First-principles data

At the r2SCAN level, B<sub>12</sub>Mg<sub>2</sub>Nb<sub>3</sub>Y<sub>2</sub> (No. 160) shows a volume of 10.7 Å³ per atom. At the r2SCAN+rVV10 level, the (10-12) surface plane of CoKS<sub>2</sub> (No. 194) (NM calculation) shows a surface energy of 0.66 J/m². At the r2SCAN level, Ge<sub>2</sub>O<sub>7</sub>Tm<sub>2</sub> (No. 12) (remark: 4f levels left out) shows a computed least direct gap of 4.74 eV. At the r2SCAN+rVV10 level, STeTi (No. 156) shows an energy of formation of -1.18 eV per atom. According to RPBE against the same structure, TiGeSb (Pnma) (compare: structure) has an energy in RPBE above the lower structure in its try's report of 37 meV per atom. At the r2SCAN, averaged at 300 K level, Na2CdBr2F2 (I4/mmm) shows a mean hole mass of 2.44 mₑ. According to PBE, the (101) surface of Lu2Os (I4/mcm) has a surface energy of 1.36 J/m². According to r2SCAN, F<sub>6</sub>Li<sub>2</sub>Ti (No. 162) has a volume of 10.1 Å³ per atom. As measured, F6Li2Ti (P42/mnm) has a volume of 10.64 Å³/atom (diffraction).